Simulation summary

crystal, space group, case, functional, remark, result, lab value
B₄N₃P, R3̄m, +4.5% [11̄00]/[112̄0] shear strain, r²SCAN+D3(BJ), -, energy relative to the unstrained structure 13.37 meV/atom; shear stress 8.583 GPa, -
Pt₂PdNiSi₄, Pm, -, MACE-MPA-0 (machine-learned potential), -, E_form -0.59 eV per atom, -
MoP2, C2/m, +1.5% biaxial strain in the (001) plane, PBE, -, average DOS within approximately ±0.2 eV of the Fermi level 0.286 states/eV per atom; energy relative to the unstrained structure 6.827 meV/atom; mean in-plane stress σ∥ (positive = tensile) 4.732 GPa, -
Fe₂Au₃Ni₃, Pmmm, at the lattice parameters of Fe₂Pt₃Ni₃, PBEsol, -, mean nearest-neighbour distance 2.562 Å; avg. NN distance at the Au site (12 neighbors) 2.626 Å, -
Se, P3₁21, under biaxial strain of +2.4% in the (0001) plane, HSE06@PBE, -, computed bandgap energy 1.25 eV, "unstrained Se (hexagonal, P3121): band gap = 1.74 eV (300 K)"
CaIn₂, P6₃/mmc, -, rSCAN, -, E_form -0.57 eV per atom, -
InAl₅N₆, Cm, under biaxial strain of +1.2% in the (100) plane, CHGNet 0.3.0 (machine-learned potential), -, volume 11.6 A^3/atom, -
SrF2, P42/mnm, -, PET-MAD-S 1.6+D3(BJ) (machine-learned potential), -, E_form -4.17 eV per atom, "SrF2 (cubic, Fm-3m): formation enthalpy = -1217.1 kJ/mol, or -4.2048 eV/atom (298 K)"
TaNbRu₆, P4/mmm, -, PET-OMAD-S (machine-learned potential), -, bulk modulus B0 280 GPa, -
ZnSe, P6₂22, -, PBE+D3(BJ), -, density ρ 5.886 g/cc; mean nearest-neighbour distance 2.484 Å; unit-cell edge length a 3.950 Å; lattice parameter c 9.042 Å; avg. NN distance at the Zn site (2 neighbors) 2.484 Å, "ZnSe (zincblende, F-43m): density = 5.27 g/cm³"
Hf₂ZrCrC₄, C2/m, -, PBE, -, average DOS within approximately ±0.2 eV of the Fermi level 0.344 states/eV per atom; spin polarization near EF 49.53 %; maximum local spin moment 1.828 Bohr magnetons, -
Zr₂InS₃, P3̄m1, -, r2SCAN, -, average DOS within approximately ±0.2 eV of the Fermi level 0.452 states/eV per atom, -
Sn₄CdSTe₄, R3m, -, SevenNet-0 (machine-learned potential), -, volume 30.1 A^3/atom, -
MoPtNi, Imm2, -, PBEsol, -, longest center-to-vertex distance in the Pt coordination polyhedron 2.696 Å, -
wurtzite CuCl, P6₃mc, under uniaxial strain of +2% in the [11̄00] direction, GFN1-xTB (tight binding), without LO-TO splitting, maximum zone-center phonon frequency (no LO-TO splitting) 254 cm^-1, "unstrained CuCl (F-43m): highest zone-centre phonon = 166 cm⁻¹ (4.2 K, inelastic neutron scattering)"
TaSSe, P6̄m2, -, PBE+D3(BJ), -, volume 20.1 A^3/atom, -
PbPdS₂, Imma, pressure: 2 GPa, PW91, -, volume 21.8 A^3/atom, -
Mg₃ZnO₄, Pm3̄m, +1.5% [001]/[110] shear strain, r2SCAN, -, low-frequency dielectric constant 12.3, -
hexagonal diamond Si, P63/mmc, -, PBE, -, isotropic shear modulus μ (Hill approximation) 61.66 GPa; Hill-averaged Young's modulus 150.1 GPa; C11 181.3 GPa; C12 48.50 GPa; C13 32.78 GPa, "Si (Fd-3m): shear modulus = 68.9 GPa, Young's modulus = 165 GPa (bulk)"
MgZnO₂, Ima2, under uniaxial strain of +0.75% in the [010] direction, vdW-DF-C09, -, computed bandgap energy 1.83 eV, "Mg0.5Zn0.5O (alloy): band gap = 4.5 eV (film, metastable solid solution)"
InGa₄As₅, I4̄, -, r2SCAN, -, E_form -0.44 eV per atom, -
AlIn₃NSb₃, R3m, -, HSE06, -, computed bandgap energy 0.00 eV, -
zinc-blende GaSb, F4̄3m, under uniaxial strain of -1.5% in the [111] direction, LDA, -, volume 27.4 A^3/atom, -
YSc₂AlN₄, C2/m, under biaxial strain of +1% in the (100) plane, PBE, -, longest center-to-vertex distance in the Y coordination polyhedron 2.362 Å; (100) out-of-plane strain -0.467 %, -